{"compound": "BaSb₂O₆ (barium antimonate)", "space_group": "P3̄1m", "method": "PBE", "a [angstrom]": 5.390, "unit cell dimension c [angstrom]": 5.841, "ρ_calc [g cm⁻³]": 5.387, "average distance from each atom to its closest neighbor [angstrom]": 2.105, "shortest Ba nearest-neighbour distance [angstrom]": 2.734, "distance from barium to the furthest atom in its first coordination sphere [angstrom]": 2.734, "measured": "a = 5.304, c = 5.76 Å (lower of two quoted experimental values)"}
{"compound": "Pt₂S₂SeTe", "space_group": "P3m1", "method": "PBE", "remark": "doubtful: it includes the strain energy of another functional's geometry", "heat of formation [eV/atom]": 0.1}
{"compound": "TiVO₄", "space_group": "Pc", "system": "[001], [010] shear strain component = +1.12%", "method": "PBEsol", "average distance from each atom to its closest neighbor [angstrom]": 1.854, "shortest Ti nearest-neighbour distance [angstrom]": 1.846, "distance from titanium to the furthest atom in its first coordination sphere [angstrom]": 2.134}
{"compound": "Hf₃ZrO₈", "space_group": "Amm2", "system": "under uniaxial strain of +2% in the [001] direction", "method": "PBEsol", "distance from zirconium to the furthest atom in its first coordination sphere [angstrom]": 2.067, "mean ε_trans [%]": -0.208}
{"compound": "Pb₂ZrSnO₆", "space_group": "Pmm2", "system": "under uniaxial strain of +0.75% in the [100] direction", "method": "PBE", "calculated direct gap Eg,dir [eV]": 2.659}
{"compound": "Fe3NiP4", "space_group": "Pm", "system": "-1.5% uniaxial strain along [100]", "method": "PBEsol", "a [angstrom]": 4.913, "lattice parameter b [angstrom]": 3.227, "unit cell dimension c [angstrom]": 5.589, "ρ_calc [g cm⁻³]": 6.561, "average distance from each atom to its closest neighbor [angstrom]": 2.191, "shortest Ni nearest-neighbour distance [angstrom]": 2.206}
{"compound": "Ga₂Al₄As₃Sb₃", "space_group": "Cm", "method": "PET-OMAD-S (machine-learned potential)", "B0 [GPa]": 56}
{"compound": "Li₂BiCl₅", "space_group": "I4/m", "method": "LDA", "remark": "doubtful", "ρ_calc [g cm⁻³]": 3.666, "a [angstrom]": 8.140}